Calculated properties

Formula & Symmetry & Case & measured & Theory & Remark & Result \\
\hline
Ba2STe & #160 & - & - & HSE & - & calculated band gap 2.45 eV \\
Na2HgSnCl6 & #146 & - & - & r²SCAN+SOC & - & V/N 26.6 Å^3/atom \\
MnHfCl6 & #148 & - & - & r²SCAN+rVV10 & - & net spin moment 0.62 μB/atom \\
AgGaSe2 & #5 & - & AgGaSe2 (I-42d): volume = 24.42 Å³/atom (diffraction) & r²SCAN & - & V/N 24.8 Å^3/atom \\
RbCaSbCl6 & P312 & - & - & r²SCAN0 & - & V/N 33.9 Å^3/atom \\
AlSiS3 & P-31m & - & - & rev-vdW-DF2 & - & calculated smallest direct gap 2.359 eV \\
SrPd2SiAs & I4mm & - & - & PET-OMAD-S (machine-learned potential) & - & heat of formation -0.83 eV per atom \\
SnHg5Se5Te & #156 & - & - & GGA-PBEsol & - & density of states within about 0.4 eV of the Fermi energy 0.330 states/eV per atom; polycrystalline shear modulus in the Voigt-Reuss-Hill approximation 18.50 GPa; Hill-averaged Young's modulus 50.76 GPa; elastic stiffness coefficient c11 88.61 GPa; elastic stiffness coefficient c12 56.81 GPa; elastic stiffness coefficient c13 53.43 GPa \\
In4S2Te3Se & #1 & (010) biaxial strain, ε = +1% & - & r²SCAN & without LO-TO splitting & ω_max(Γ) 336 cm^-1 \\
BaAu2Al3 & P6/mmm & - & - & DFT-LDA & - & V/N 20.1 Å^3/atom \\
KBTiO4 & #82 & - & - & PET-OMat-S (machine-learned potential) & doubtful: the cell is unstable against strain in DFT & B_0 55 GPa \\
Hf3Ag2AuZn6 & Immm & - & - & GGA-PBEsol & - & polycrystalline P-wave velocity 3.917 km s⁻¹; transverse sound velocity v_t of the polycrystalline aggregate 1.803 km s⁻¹; Debye temperature derived from elastic moduli 240.1 K \\
CdPbO3 & #148 & - & - & GGA-PBEsol & - & V/N 13.9 Å^3/atom \\
InMnGaF6 & #149 & (0001) biaxial strain, ε = +1.5% & - & r²SCAN+rVV10 & - & net spin moment 0.56 μB/atom \\
AgGa3As2S2 & #115 & - & - & optB88-vdW & - & heat of formation -0.47 eV per atom \\
RhPd & #187 & - & - & HSE12 & doubtful: a missing or small moment may come from starting with too little spin, or none & density of states within about 0.2 eV of the Fermi energy 0.828 states/eV per atom; average Fermi velocity 5.724 10⁵ m/s \\
Ti3VMo2Ru2N4 & C2 & - & - & TPSS & - & density of states within about 0.4 eV of the Fermi energy 0.640 states/eV per atom \\
In2AlNSb2 & #156 & - & - & HSE & - & heat of formation 0.04 eV per atom \\
GaAl2BP4 & #156 & - & - & r²SCAN-L & - & V/N 18.2 Å^3/atom \\
LaSc2In3Te6 & #8 & - & - & r²SCAN & - & heat of formation -1.06 eV per atom \\
MgZn2O3 & #156 & - & - & rSCAN & - & V/N 11.8 Å^3/atom \\
beta-MgAgSb & - & - & MgAgSb (I-4c2): volume = 22.27 Å³/atom (diffraction) & r²SCAN & - & V/N 22.2 Å^3/atom \\
YSc2AlN4 & #160 & - & - & GGA-PBEsol & - & V/N 11.2 Å^3/atom \\
Zr3Au2In & #123 & - & - & PET-OMat-S (machine-learned potential) & - & V/N 20.6 Å^3/atom \\